Within PBEsol, a neutral vacancy on the indium sublattice (VIn) in tetragonal MgCuIn4 (#140) (vs. pure elements, 24 atoms/cell) is found to have a formation energy of 0.69 eV.
Barium incorporated on the lanthanum sublattice (BaLa) (next to 4 La and 12 Pt) in monoclinic La3YPt8 (#8) (1 out of 9) was studied in PBEsol, where its substitution energy equals 0.92 eV.
Within PBEsol, rhombohedral LaYP2 (#166) is found to have a cell volume per atom of 24.3 Å3/atom.
Within HSE06, a neutral gallium interstitial (Ga_i) in trigonal GaAl2PSb2 (#156) (vs. pure elements, 54 atoms/cell) (remark: doubtful) is found to have a formation energy of 1.78 eV.
Within PBEsol, the (010) surface of RuCoCu2Al5 (Imm2) (12.3 Å film) is found to have a magnetic moment of 0.00 μB/atom.
rhombohedral Ca4AgAu2Bi (#166) was studied in PBEsol, where its E_form equals -0.67 eV/atom.
a (001)-oriented monoclinic AlNbO4 surface (#13) (slab thickness = 4.9 Å) was studied in HSE06, where its calculated electronic band gap equals 4.18 eV.
Within HSE06, hafnium incorporated on the zirconium sublattice (HfZr) in tetragonal ZrTa2Si2 (#127) (1 out of 6) is found to have a N(E) within ~0.4 eV of EF of 0.218 states/eV per atom.
A neutral vacancy on the zirconium sublattice (VZr) in tetragonal ZrRuAu2 (#123) (vs. pure elements, 32 atoms/cell) was studied in r2SCAN, where its formation energy equals 4.02 eV.
a (110)-oriented tetragonal Ru2NiCu surface (#123) (slab thickness = 3.6 Å) was studied in r2SCAN, where its E_vac − EF equals 4.76 eV.
Within rVV10, triclinic Sb2SeTe2 (#2) is found to have a min. optical phonon freq. at Γ (imag. as negative) of 36.75 cm⁻¹.
Within r2SCAN, N substituting for Se (site 4 of 5) in a sheet of Pt4S3Se5 (10% N) is found to have a thickness between the outermost atoms of 2.840 Å, an average nearest-neighbor distance at the 3-coordinate dopant site of 2.095 Å and a relative variation of the area per atom of -2.032 %.
Within GAM, a (311)-oriented cubic NiGe2 surface (#225) (slab thickness = 8.5 Å) (remark: doubtful: it includes the strain energy of another functional's geometry) is found to have a surface energy of 0.74 J/m².
A neutral vacancy on the platinum sublattice (VPt) (5-fold site) in tetragonal La2Pt3InSi4 (#115) (30-site supercell) was studied in HSE06, where its N(E) within ~0.4 eV of EF equals 0.282 states/eV per atom.
Within r2SCAN, a (11-20)-oriented rhombohedral InAu2Sb surface (#166) (slab thickness = 8.3 Å) is found to have a N(E) within ~0.2 eV of EF of 0.418 states/eV per atom.
Within MN12-SX, CdHgTe2 (P3m1) is found to have a calculated largest eigenvalue gap in the neighborhood of the Fermi level of 0.579 eV and a calculated E_LUMO − E_HOMO of 0.579 eV.
Within BLYP, Rh substituting for Ge in A15 Nb3Ge (Pm-3n) (1 in 8) is found to have a N(E) within ~0.4 eV of EF of 1.004 states/eV per atom.
monoclinic AgInS2O8 (#12) was studied in MS2 (remark: doubtful: it includes the strain energy of another functional's geometry), where its E_form equals -1.23 eV/atom.
a (110)-oriented tetragonal HfTiCu surface (#107) (slab thickness = 4.3 Å) was studied in r2SCAN+D3(BJ)+SOC (remark: doubtful: it includes the strain energy of another functional's geometry), where its surface energy equals 2.33 J/m².
Within r2SCAN, tetragonal Na3CoO2 (#136) is found to have an E_form of -1.26 eV/atom.
monoclinic Ni10HgAu (#12) was studied in SevenNet-0 (machine-learned potential), where its E_form equals 0.11 eV/atom.
Within r2SCAN+rVV10, monoclinic Hf2ZrCN2 (#12) is found to have a N(E) within ~0.4 eV of EF of 0.246 states/eV per atom.
Within r2SCAN, a (0001)-oriented rhombohedral YBiO3 surface (#148) (slab thickness = 4.9 Å) is found to have an E_vac − E_CBM of 0.86 eV.
Mn2AlB2 MAB phase (Cmmm) was studied in r2SCAN, where its N(E) within ~0.4 eV of EF equals 0.398 states/eV per atom, its electron spin polarization in an energy window around EF equals 38.39 % and its maximum local spin moment equals 0.520 μ_B. Experiment gives Mn2AlB2 (Cmmm) an ordered moment of 0.71 μB (for Mn, 1.6 K, neutron powder diffraction).